Computed values

With MACE-MPA-0 (machine-learned potential), we obtain for Al2Cu [Immm] a volume of 14.6 Å³ per atom. Experiment gives Al2Cu (I4/mcm) a volume of 14.96 Å³/atom (diffraction).
With r2SCAN+rVV10, we obtain for B31 nickel monosilicide a volume of 11.8 Å³ per atom. Measurements on NiSi (Pnma) find a volume of 12.09 Å³/atom (diffraction).
Calculations on rocksalt scandium nitride with DFT-PBEsol yield a volume of 11.2 Å³ per atom. As measured, it has a volume of 10.94 Å³/atom (diffraction).
Calculations on TiPtGe2 [Pmn21] with PET-MAD-S 1.6 (machine-learned potential) yield a volume of 16.7 Å³ per atom.
With DFT-PBEsol, we obtain for Fe4AlGeO8 [F-43m] a volume of 10.2 Å³ per atom.
With DFT-r2SCAN, we obtain for Hf3CN2 [P21/m] a volume of 11.8 Å³ per atom.
With DFT-PBE, we obtain for LiAgS [I4/mmm] a volume of 23.1 Å³ per atom.
Calculations on InGa2AlAs2N2 [Cm] with PET-OMAD-S (machine-learned potential) yield a volume of 17.4 Å³ per atom.
With DFT-PBEsol, we obtain for Na3BSeS2 [C2/c] a volume of 21.5 Å³ per atom.
Calculations on GaAl3O6 [R-3] with DFT-r2SCAN yield a volume of 9.3 Å³ per atom.
With DFT-PBEsol, we obtain for rock-salt BaTe [Fm-3m] a volume of 42.0 Å³ per atom. In experiments on it, the volume is 42.62 Å³/atom (diffraction).
Calculations on ScIn2GaO6 [R3] with DFT-PBEsol yield a volume of 11.9 Å³ per atom.
With PET-MAD-S 1.6 (machine-learned potential), we obtain for CdSnSeTe [R3m] a volume of 27.8 Å³ per atom.
Calculations on Hf5CN4 [I4/m] with MACE-MPA-0 (machine-learned potential) yield a volume of 11.8 Å³ per atom.
Calculations on Fe3Ni2 [R-3m] with EAM (force field) yield a volume of 11.6 Å³ per atom.
With PET-MAD-S 1.6 (machine-learned potential), we obtain for Al2PBi [R3m] a volume of 25.9 Å³ per atom.